DFT results

[PET-OMat-S (machine-learned potential)] rock-salt barium sulfide, at p = 0.5 GPa: volume per atom = 33.3 Å³ per atom; vs experiment: BaS (Fm-3m) at ambient pressure: volume = 32.58 Å³/atom (diffraction)
[DFT-LDA] Zr2TiO6 in No. 164: volume per atom = 10.0 Å³ per atom
[PET-OMat-S (machine-learned potential)] NdPt2Si2 in No. 139: volume per atom = 17.9 Å³ per atom
[DFT-LDA] ordered Hf0.8Zr0.2N in No. 139: volume per atom = 11.2 Å³ per atom
[rev-vdW-DF2] niobium monocarbide in No. 160: volume per atom = 12.9 Å³ per atom; vs experiment: NbC (Fm-3m): volume = 11.16 Å³/atom (diffraction)
[MACE-MPA-0 (machine-learned potential)] GeZrO3 in No. 99: volume per atom = 14.6 Å³ per atom
[GGA-PBEsol] In3GaSbBi3 in No. 25, -0.5% [100] uniaxial strain: volume per atom = 27.8 Å³ per atom
[PET-OMat-S (machine-learned potential)] ZrTi2N3 in No. 164: volume per atom = 10.5 Å³ per atom
[PET-OMat-S (machine-learned potential)] CoCuGe2 in No. 31: volume per atom = 14.1 Å³ per atom
[PET-OMat-S (machine-learned potential)] MoIrO6 in No. 123, at p = 5 GPa: volume per atom = 13.4 Å³ per atom
[GGA-PBE] Na5MnO4 in No. 31, spin polarization neglected: volume per atom = 13.9 Å³ per atom
[GGA-PBEsol] Na3Ag2 in No. 123: volume per atom = 24.0 Å³ per atom
[PET-OMAD-S+D3(BJ) (machine-learned potential)] K4InTaCl12 in No. 166, +3% isotropic strain within the (0001) plane: volume per atom = 26.8 Å³ per atom
[GFN1-xTB (tight binding)] zinc-blende gallium phosphide in No. 216: volume per atom = 22.5 Å³ per atom; vs experiment: volume = 20.24 Å³/atom (diffraction)
[SevenNet-0 (machine-learned potential)] ordered Ge0.75Si0.25 in No. 166, +2% isotropic strain within the (0001) plane: volume per atom = 23.2 Å³ per atom
[GGA-PBE] CoCu2Al3 in No. 42, at p = 10 GPa: volume per atom = 12.8 Å³ per atom
[GGA-PBEsol] Y3Sc2Al3N8 in No. 8: volume per atom = 11.4 Å³ per atom
[GGA-PBEsol] Ge2Bi2Te5 in No. 8, -3% [010] uniaxial strain: volume per atom = 30.6 Å³ per atom
[r²SCAN] K2AgTaS4 in No. 70: volume per atom = 28.1 Å³ per atom; vs experiment: volume = 27.69 Å³/atom (diffraction)
[GGA-PBEsol] ZrNb2CN2 in No. 156: volume per atom = 11.1 Å³ per atom
[BLYP] Na2MoO4 in Fd-3m, -1% biaxial strain in the (001) plane: volume per atom = 14.2 Å³ per atom; vs experiment: unstrained Na2MoO4 (Fd-3m): volume = 13.50 Å³/atom (298 K, diffraction)
[PET-OMAD-S+D3(BJ) (machine-learned potential)] MgZn3Sn2Si2N8 in No. 5, +1.2% [100] uniaxial strain: volume per atom = 11.7 Å³ per atom
[GGA-PBEsol] Ca3SiO in No. 74: volume per atom = 20.2 Å³ per atom; vs experiment: Ca3SiO (Pnma): volume = 20.98 Å³/atom (diffraction)
[GGA-PBEsol] ordered Hf0.25Zr0.75S2 in No. 65: volume per atom = 19.4 Å³ per atom